Computed values

- CoPtO2 in R-3m, +1.5% biaxial strain in the (11-20) plane: PET-OMAD-S (machine-learned potential) volume 10.2 Å³/atom
- 2H-aluminium nitride, -1.6% biaxial strain in the (10-10) plane: CHGNet 0.3.0+D3(BJ) (machine-learned potential) volume 10.2 Å³/atom; vs expt.: unstrained AlN (P63mc): volume 10.43 Å³/atom (diffraction)
- ScGa2B3N6 in P3m1: DFT (PBE) energy of formation -0.49 eV/atom
- LiHTa2O6 in R3, at 20 GPa: DFT (PBE) volume 9.0 Å³/atom
- WVHfN3 in P3m1, at 4.5 GPa: r2SCAN meta-GGA (remark: doubtful: the cell's symmetry or starting geometry may have kept it from a lower structure) density of states within about 0.2 eV of the Fermi level 0.516 states/eV per atom
- TaBiLaKO6 in P4mm: AM05 mean electron mass 0.38 m_e
- Sc3Y2N5 in C2/m, -3% uniaxial strain along [100]: PET-OMAD-S (machine-learned potential) volume 12.2 Å³/atom
- NiPdPtRu in Pmmm, on the lattice of FePtPdNi: DFT (PBEsol) mean distance to the nearest neighbour 2.627 Å, mean distance from the Ru site to its 12 nearest neighbours 2.648 Å
- K3TaNb2O9 in Cm: MACE-MPA-0 (machine-learned potential) volume 13.5 Å³/atom
- ordered TiS1.4Se0.6 in P3m1: optB88-vdW (remark: doubtful: it includes the strain energy of another functional's geometry) energy of formation -1.56 eV/atom
- ordered In0.5Ga0.5N in P-4m2: PBE+D4 volume 13.4 Å³/atom
- ZrHfN2I2, 2D sheet: DFT-LDA (remark: doubtful) electron affinity 4.41 eV